Al₇Ru [P4/mmm, no. 123] by r2SCAN meta-GGA → D_calc 3.995 g/cc, mean NN distance 2.715 angstrom, cell length a 3.899 angstrom, length of lattice vector c 7.928 angstrom, ⟨dNN⟩ (Ru site, 12-fold coordination) 2.720 angstrom
palladium monosilicide [P4/nmm, no. 129] by r2SCAN meta-GGA → D_calc 7.839 g/cc, mean NN distance 2.443 angstrom, cell length a 3.383 angstrom, length of lattice vector c 4.978 angstrom, ⟨dNN⟩ (Pd site, 6-fold coordination) 2.528 angstrom; vs expt.: PdSi (MnP type, Pnma): density 7.76 g/cm³
RhVGe [F4̄3m, no. 216] by r2SCAN meta-GGA → D_calc 7.890 g/cc, mean NN distance 2.492 angstrom, cell length a 5.756 angstrom, ⟨dNN⟩ (Rh site, 8-fold coordination) 2.492 angstrom
Sb₄Te₄SeS₃ [P1, no. 1] by DFT (PBEsol) → D_calc 5.732 g/cc, mean NN distance 2.587 angstrom, cell length a 7.338 angstrom, unit cell dimension b 7.496 angstrom, length of lattice vector c 7.711 angstrom, average distance from Se to its 3 nearest neighbors 2.790 angstrom
AgCs₂F₃ [Immm, no. 71] by r2SCAN meta-GGA → D_calc 5.354 g/cc, mean NN distance 2.632 angstrom, cell length a 3.898 angstrom, unit cell dimension b 5.764 angstrom, length of lattice vector c 11.89 angstrom, ⟨dNN⟩ (Cs site, 6-fold coordination) 2.948 angstrom
In₂GeS [I4̄2d, no. 122] by r2SCAN meta-GGA → D_calc 4.991 g/cc, mean NN distance 2.611 angstrom, cell length a 6.010 angstrom, length of lattice vector c 12.32 angstrom, average distance from Ge to its 4 nearest neighbors 2.597 angstrom
Al₇Rh [P4/mmm, no. 123] by r2SCAN meta-GGA → D_calc 4.000 g/cc, mean NN distance 2.727 angstrom, cell length a 3.922 angstrom, length of lattice vector c 7.873 angstrom, ⟨dNN⟩ (Rh site, 12-fold coordination) 2.732 angstrom
Al₉Cu₂Sr [P6/mmm, no. 191] by r2SCAN meta-GGA → D_calc 3.487 g/cc, mean NN distance 2.559 angstrom, cell length a 8.017 angstrom, length of lattice vector c 3.915 angstrom, ⟨dNN⟩ (Cu site, 9-fold coordination) 2.509 angstrom
FeLuO₃ [R3̄c, no. 167] by r2SCAN meta-GGA → D_calc 8.313 g/cc, mean NN distance 2.028 angstrom, cell length a 5.464 angstrom, length of lattice vector c 12.92 angstrom, average distance from Lu to its 9 nearest neighbors 2.537 angstrom; vs expt.: FeLuO3 (Pnma): density 8.46 g/cm³ (single crystal, X-ray density, X-ray diffraction)
Ga₂AlCo₂ [P3̄m1, no. 164] by r2SCAN meta-GGA → D_calc 7.093 g/cc, mean NN distance 2.403 angstrom, cell length a 3.991 angstrom, length of lattice vector c 4.824 angstrom, ⟨dNN⟩ (Ga site, 11-fold coordination) 2.646 angstrom
Pb4GeTe5 [I4/mmm] by HSE06 hybrid DFT → D_calc 7.714 g/cc, mean NN distance 3.136 angstrom, cell length a 4.546 angstrom, length of lattice vector c 32.08 angstrom, ⟨dNN⟩ (Ge site, 6-fold coordination) 3.148 angstrom
AgPdY₂ [Fm3̄m, no. 225] by r2SCAN meta-GGA → D_calc 7.214 g/cc, mean NN distance 3.083 angstrom, cell length a 7.120 angstrom, ⟨dNN⟩ (Y site, 8-fold coordination) 3.083 angstrom
Cu₂BaO₄ [I4₁/a, no. 88] by r2SCAN meta-GGA → D_calc 5.868 g/cc, mean NN distance 1.957 angstrom, cell length a 6.270 angstrom, length of lattice vector c 9.457 angstrom, ⟨dNN⟩ (Ba site, 8-fold coordination) 2.729 angstrom
BiP3 [R3] by r2SCAN meta-GGA → D_calc 5.132 g/cc, mean NN distance 2.346 angstrom, cell length a 8.661 angstrom, length of lattice vector c 4.511 angstrom, ⟨dNN⟩ (Bi site, 3-fold coordination) 2.744 angstrom
CaBa₂C₃N₆ [C2/m, no. 12] by DFT (PBEsol) → D_calc 3.388 g/cc, mean NN distance 1.594 angstrom, cell length a 7.019 angstrom, unit cell dimension b 12.14 angstrom, length of lattice vector c 5.574 angstrom, cell angle beta (conventional cell) 116.2 degrees
AuNiRu₄ [P4/mmm, no. 123] by r2SCAN meta-GGA → D_calc 13.22 g/cc, mean NN distance 2.597 angstrom, cell length a 2.713 angstrom, length of lattice vector c 11.26 angstrom, ⟨dNN⟩ (Ru site, 12-fold coordination) 2.675 angstrom
Nb₂Si [I4/mcm, no. 140] by r2SCAN meta-GGA → D_calc 7.277 g/cc, mean NN distance 2.613 angstrom, cell length a 6.180 angstrom, length of lattice vector c 5.111 angstrom, ⟨dNN⟩ (Nb site, 15-fold coordination) 3.032 angstrom
Hg₅S₄Se [I4/mmm, no. 139] by r2SCAN meta-GGA → D_calc 9.307 g/cc, mean NN distance 2.748 angstrom, cell length a 3.918 angstrom, length of lattice vector c 28.13 angstrom, ⟨dNN⟩ (Hg site, 6-fold coordination) 2.785 angstrom
Al₄BAs₃Sb₂ [Cm, no. 8] by r2SCAN meta-GGA → D_calc 4.209 g/cc, mean NN distance 2.361 angstrom, cell length a 13.39 angstrom, unit cell dimension b 4.012 angstrom, length of lattice vector c 9.873 angstrom, cell angle beta (conventional cell) 119.1 degrees
Sn₂Mg₂P₃Sb [C2, no. 5] by HSE06 hybrid DFT → D_calc 3.847 g/cc, mean NN distance 2.561 angstrom, cell length a 13.19 angstrom, unit cell dimension b 6.015 angstrom, length of lattice vector c 6.103 angstrom, cell angle beta (conventional cell) 116.8 degrees
TiNbS3Se [Cm] by r2SCAN+rVV10 → D_calc 4.362 g/cc, mean NN distance 2.454 angstrom, cell length a 13.27 angstrom, unit cell dimension b 3.415 angstrom, length of lattice vector c 5.929 angstrom, cell angle beta (conventional cell) 116.5 degrees
chalcopyrite LISe by r2SCAN meta-GGA → D_calc 4.410 g/cc, mean NN distance 2.566 angstrom, cell length a 5.992 angstrom, length of lattice vector c 11.73 angstrom, ⟨dNN⟩ (Li site, 4-fold coordination) 2.554 angstrom; vs expt.: a = 5.807, c = 11.81 Å (powder); LiInSe2 (orthorhombic, Pna21): density 4.47 g/cm³
GaB₃As₃Sb [Cm, no. 8] by r2SCAN meta-GGA → D_calc 5.496 g/cc, mean NN distance 2.166 angstrom, cell length a 12.07 angstrom, unit cell dimension b 3.582 angstrom, length of lattice vector c 6.368 angstrom, cell angle beta (conventional cell) 99.97 degrees
AlGaInN₃ [Pmm2, no. 25] by r2SCAN meta-GGA → D_calc 5.704 g/cc, mean NN distance 1.946 angstrom, cell length a 3.251 angstrom, unit cell dimension b 9.822 angstrom, length of lattice vector c 4.622 angstrom, ⟨dNN⟩ (N site, 4-fold coordination) 2.004 angstrom